DFT results

DFT-r2SCAN run on Ag2 Ni2 O7 Si2 (space group No. 40) finished: largest local magnetic moment (spin contribution) = 1.700 μB
DFT-r2SCAN run on Nb2 Ni1 O8 Zr1 (space group No. 3) finished: largest local magnetic moment (spin contribution) = 1.700 μB
DFT-PBE run on rutile CoF₂, (001) in-plane biaxial strain of -1.5% finished: largest local magnetic moment (spin contribution) = 2.629 μB; vs experiment: unstrained CoF2 (rutile, P42/mnm): ordered moment = 2.57 μB (powder, for Co, neutron diffraction)
PBE+U run on Cr1 Cu1 O4 Sb1 (space group No. 74) finished: largest local magnetic moment (spin contribution) = 2.950 μB